First-principles data

- orthorhombic ordered AlP$_{0.5}$Sb$_{0.5}$ in Pmc2$_1$, at 4 GPa: DD-RSH-CAM calculated smallest direct gap 1.374 eV
- orthorhombic Rb$_5$H$_4$Cl in Immm: DD-PBE0 calculated smallest direct gap 5.988 eV
- CsLiCdSe2 in I-4m2, on the lattice of CsLiCdS2: HSE06 calculated smallest direct gap 2.896 eV
- InGa3P4 in P3m1, -3.6% biaxial strain in the (10-10) plane: r2SCAN0 calculated smallest direct gap 2.123 eV, energy relative to the unstrained cell 34.64 meV/atom, mean in-plane stress, positive in tension -7.492 GPa
- monoclinic Pb$_6$SeTe$_5$ in C2/m: r2SCAN0 calculated smallest direct gap 1.782 eV
- tetragonal W$_2$SrBaO$_8$ in I-4: DD-r2SCANH calculated smallest direct gap 7.715 eV
- tetragonal ordered CdS$_{0.5}$Te$_{0.5}$ in P-4m2, +1.2% uniaxial strain along [100]: HSE06 calculated smallest direct gap 1.345 eV
- orthorhombic Zn$_2$MgS$_2$Te in Imm2, -0.8% uniaxial strain along [100]: DD-r2SCANH calculated smallest direct gap 2.678 eV
- cassiterite (tin dioxide), +1.5% shear strain between [001] and [110]: MS2 calculated smallest direct gap 1.389 eV; vs lab value: SnO2 (P42/mnm): band gap 3.6 eV (n-type)
- trigonal CdYCsCl$_6$ in P312: optB86b-vdW calculated smallest direct gap 4.032 eV
- trigonal Al$_2$GaScN$_4$ in P3m1, -0.5% uniaxial strain along [0001]: r2SCAN+D3(BJ)-ATM calculated smallest direct gap 3.579 eV
- trigonal Zn$_2$MgO$_3$ in P3m1, +4.5% biaxial strain in the (0001) plane, other dimensions held: HSE06 calculated smallest direct gap 2.746 eV; vs lab value: Zn2MgO3 (alloy, P63mc): band gap 3.99 eV (film, optical transmission)
- CsCl3 in R-3m: HSE06 calculated smallest direct gap 4.123 eV, shear modulus (Hill average) 4.25 GPa, Young's modulus (Hill average) 11.10 GPa, elastic constant C11 15.91 GPa, elastic constant C12 7.31 GPa, elastic constant C13 2.42 GPa
- monoclinic Lu$_2$YF$_3$Br$_6$ in C2/m, +0.5% uniaxial strain along [001]: r2SCAN+D3(BJ) calculated smallest direct gap 4.320 eV
- SrPtO3 in Imma, +1% biaxial strain in the (100) plane: HSE06 calculated smallest direct gap 1.437 eV, energy relative to the unstrained cell 2.665 meV/atom, mean in-plane stress, positive in tension 3.415 GPa
- rhombohedral perovskite potassium niobate: AM05 calculated smallest direct gap 2.917 eV
- trigonal Al$_2$CaC$_2$ in P-3m1, -3.6% biaxial strain in the (0001) plane: PBE0 calculated smallest direct gap 3.511 eV
- tetragonal AlB$_2$N$_2$P in I-4m2, -1.5% uniaxial strain along [001]: r2SCAN calculated smallest direct gap 1.613 eV
- YAsO3 in R3m, on the lattice of InAsO3: r2SCAN calculated smallest direct gap 4.910 eV
- CsKPdGe2 in P-6m2, +1% biaxial strain in the (10-10) plane: HSE06 calculated smallest direct gap 0.896 eV, energy relative to the unstrained cell 2.019 meV/atom, mean in-plane stress, positive in tension 0.723 GPa
- orthorhombic Si$_2$CN$_4$ in Aea2, +1.2% uniaxial strain along [100]: HSE06 calculated smallest direct gap 5.884 eV, energy relative to the unstrained cell 0.898 meV/atom, uniaxial stress, positive in tension 1.814 GPa
- HfSnS3Se in Cm, on the lattice of HfPtS3Se: r2SCAN+rVV10 calculated smallest direct gap 1.461 eV
- tetragonal SrLiSb in P4/nmm: PBEsol calculated smallest direct gap 0.636 eV
- rhombohedral IrAgS$_2$ in R-3m: HSE06 calculated smallest direct gap 2.157 eV